First-principles data

[PBE+D3] beta-LiAl [Fd-3m]: average volume per atom = 15.1 Å3/atom
[BEEF-vdW] kesterite Cu2ZnGeS4 [I-4]: average volume per atom = 19.5 Å3/atom
[r2SCAN] β-K2SO4-type Tl2SeO4: theoretical smallest direct gap = 3.79 eV
[r²SCAN+D3] V2GeC [P63/mmc]: modulus of elasticity in shear (isotropic) = 114 GPa, tensile modulus (isotropic) = 288 GPa, Poisson's ratio (polycrystalline average) = 0.267, elastic stiffness coefficient c11 = 314 GPa, elastic stiffness coefficient c12 = 139 GPa, elastic stiffness coefficient c13 = 158 GPa
[BEEF-vdW] orthorhombic ZnSb [Pbca]: modulus of elasticity in shear (isotropic) = 26.0 GPa, tensile modulus (isotropic) = 64.4 GPa, Poisson's ratio (polycrystalline average) = 0.238, elastic stiffness coefficient c11 = 66.5 GPa, elastic stiffness coefficient c12 = 23.9 GPa, elastic stiffness coefficient c13 = 26.3 GPa [measured: shear modulus 32.2 GPa (at 300 K, from ultrasonic elastic constants), Young's modulus 80.6 GPa (single crystal, 300 K, Hill average of ultrasonic elastic constants), Poisson's ratio 0.253 (single crystal, 300 K, Hill average of ultrasonic elastic constants)]
[B3LYP] dimorphite (As4S3) (remark: it relaxed far from the starting structure): ΔEf = -0.15 eV atom⁻¹
[B3LYP] LiMgPO4 [Pnma]: average volume per atom = 10.2 Å3/atom [measured: volume 10.05 Å³/atom (diffraction)]
[HSE06+D3] C15 ZrFe2 [Fd-3m]: ΔEf = -0.15 eV atom⁻¹ [measured: formation enthalpy -75 kJ/mol]
[HSE06] strontianite (SrCO3): unit-cell edge length a = 6.095 Å, c = 8.428 Å [measured: a = 5.997, b = 5.09, c = 8.358 Å (diffraction, on the paper's own axes)]
[HSEsol] rocksalt NaF [Fm-3m]: theoretical band-gap energy = 8.57 eV [measured: band gap 11.5 eV (approximate value)]
[BLYP] alpha′-NaV2O5 (remark: of the electrons alone, at long wavelengths): refractive index n = 2.60, birefringence = 1.40
[PBE] xenotime YPO4 [I41/amd] (remark: the highest of several in any direction): LO phonon frequency at Γ = 1135 1/cm
[HSE06] hauerite (MnS2) [Pa-3]: elastic stiffness coefficient c33 = 118 GPa, elastic stiffness coefficient c44 = 35.4 GPa, elastic stiffness coefficient c66 = 35.4 GPa
[PET-OMat (a learned potential that was trained on PBE), at its own relaxed structure and not DFT's] tetragonal KO2 [I4/mmm]: average volume per atom = 17.9 Å3/atom [measured: volume 18.16 Å³/atom (diffraction)]
[AM05] AlSb: longitudinal sound speed = 4.69 km/s, shear sound velocity = 2.66 km/s, Debye characteristic temperature = 284 K [measured: longitudinal speed of sound 4.85 km/s (298 K), transverse speed of sound 2.84 km/s, Debye temperature 292 K (referred to 0 K)]
[PBE] orthorhombic GdAlO3: elastic stiffness coefficient c33 = 352 GPa, elastic stiffness coefficient c44 = 129 GPa, elastic stiffness coefficient c66 = 144 GPa